Q: What does revPBE give for chalcopyrite CdSnAs2?
A: The lattice constant a is 6.270 Å and the lattice constant c is 12.276 Å.
When it is measured, a = 6.094, c = 11.918 Å (chalcopyrite, x-ray diffraction).

Q: What does vdW-DF3-opt2 give for half-Heusler ZrCoSb in F-43m?
A: The lattice constant a is 6.059 Å.
Measurements on it find a = 6.068 Å (half-Heusler).

Task: estimate the revPBE+D3 result for orthorhombic SrZrO3 in Pnma.
Answer: lattice constant a 5.840 Å, lattice constant b 8.208 Å and lattice constant c 5.790 Å
As measured, it has a = 5.796, b = 5.817, c = 8.205 Å (orthorhombic perovskite, 295 K, Pbnm setting, powder XRD, on the paper's own axes).

Q: What does r²SCAN+rVV10 give for ferruccite (NaBF4) in Cmcm?
A: The lattice constant a is 6.705 Å, the lattice constant b is 6.014 Å and the lattice constant c is 6.709 Å.
In experiments on it, a = 6.842, b = 6.272, c = 6.795 Å (293 K, synchrotron powder XRD, on the paper's own axes).

Q: What does r²SCAN give for hübnerite (MnWO4)?
A: The lattice constant a is 4.776 Å, the lattice constant b is 5.747 Å, the lattice constant c is 4.984 Å and the cell angle β is 91.07 degrees.
Measurements on MnWO4 (P2/c) find a = 4.824, b = 5.75, c = 4.99 Å (on the paper's own axes).

Task: estimate the rev-vdW-DF2 result for SrSn2Se4 (strontium tin selenide) in Fdd2 (remark: it relaxed far from the starting structure).
Answer: lattice constant a 21.080 Å, lattice constant b 21.240 Å and lattice constant c 14.966 Å
Experimentally, it has a = 21.892, b = 21.893, c = 13.547 Å (293 K, diffraction, on the paper's own axes).

Q: What does MS2 give for hexagonal close-packed Lu?
A: The lattice constant a is 3.468 Å and the lattice constant c is 5.382 Å.
In the lab, Lu (P63/mmc) shows a = 3.5, c = 5.5 Å (hcp).

Task: estimate the PBE+D3 result for trirutile NiTa2O6.
Answer: lattice constant a 4.753 Å and lattice constant c 9.079 Å
In experiments on it, a = 4.7, c = 9.1 Å (trirutile).